rhombohedral Ge2 I6 Pb1 in No. 166 / r2SCAN+rVV10 / net spin moment 0.00 μ_B/atom
cubic perovskite AgNiF3 / r2SCAN+U fit to orders, Monte Carlo / Néel point from a spin-model fit to magnetic orders 216 K
PbMnO3 in Fd-3m / r2SCAN+U / calculated density 8.31 g/cm^3 / energy above the convex hull of competing phases 184 meV/atom / Fermi-level density of states 0.49 per eV per atom
hexagonal cadmium carbodiimide in No. 187 / r2SCAN+rVV10 / ΔHf 0.05 eV atom⁻¹
hexagonal Pt1 Tc2 in No. 189 / DFT (PBE) / ΔHf -0.16 eV atom⁻¹
cubic rubidium chloride in No. 221 / HSE06 hybrid DFT / mean atomic volume 31.3 Å³/atom; vs observed: RbCl (Fm-3m): volume 35.60 Å³/atom (diffraction)
WReRuGa in F-43m / DFT (PBE) / ΔHf -0.04 eV atom⁻¹
TiOF2 in P4mm / r2SCAN+rVV10 / calculated density 2.99 g/cm^3 / energy above the convex hull of competing phases 89 meV/atom / cohesive energy Ec 5.88 eV atom⁻¹; vs observed: TiOF2 (cubic, Pm-3m): density 3.09 g/cm³ (X-ray diffraction)
monoclinic Pt2 Rb3 S10 Sc3 in No. 8 / r2SCAN+rVV10 / ΔHf -1.47 eV atom⁻¹
Li4Cu2NiO5 in Pmmm / r2SCAN meta-GGA / net spin moment 0.00 μ_B/atom
KLi3PbO4 in P-1 / r2SCAN meta-GGA / theoretical smallest direct band-gap energy Eg,dir 2.10 eV
stannite-type CuZn2GaSe4 / r2SCANh / theoretical energy band gap 1.74 eV
tetragonal Na1 Ni4 P3 in No. 123 / r2SCAN meta-GGA / net spin moment 0.00 μ_B/atom
tetragonal F1 Fe1 O3 Sr2 in No. 129 / r2SCAN meta-GGA / ΔHf -2.88 eV atom⁻¹
KCuS in Pnma / HSE06 hybrid DFT / theoretical smallest direct band-gap energy Eg,dir 2.62 eV
cubic monocalcium silicate perovskite in No. 221 / r2SCAN0 / net spin moment 0.00 μ_B/atom
orthorhombic La1 Mn1 Pt1 in No. 62 / r2SCAN meta-GGA / ΔHf -0.81 eV atom⁻¹
tetragonal Ga1 Pd2 V1 in No. 139 / r2SCAN meta-GGA / calculated density 9.53 g/cm^3 / energy above the convex hull of competing phases 21 meV/atom / cohesive energy Ec 4.40 eV atom⁻¹ / Fermi-level density of states 0.23 per eV per atom
trigonal Al2 Hf1 S4 in No. 164 / r2SCAN+rVV10 / net spin moment 0.00 μ_B/atom
monoclinic Al1 Li1 Na4 O4 in No. 15 / DFT (PBE) / calculated density 2.42 g/cm^3 / energy above the convex hull of competing phases 53 meV/atom / cohesive energy Ec 4.02 eV atom⁻¹
tetragonal Br2 O5 Sc2 Sr3 in No. 139 / r2SCAN+rVV10 / elastic shear modulus 43 GPa / tensile modulus 106 GPa
monoclinic tungsten(V) chloride in No. 15 / r2SCAN+U+rVV10 / ΔHf -0.91 eV atom⁻¹; vs observed: WCl5 (C2/m): formation enthalpy -515 kJ/mol (298 K)
monoclinic Cr1 F4 V1 in No. 12, transition: Néel / r2SCAN+rVV10 fit to orders, Monte Carlo / Néel point from a spin-model fit to magnetic orders 29 K
orthorhombic silver bismuth sulphide in No. 62 / HSE06 hybrid DFT / theoretical smallest direct band-gap energy Eg,dir 2.02 eV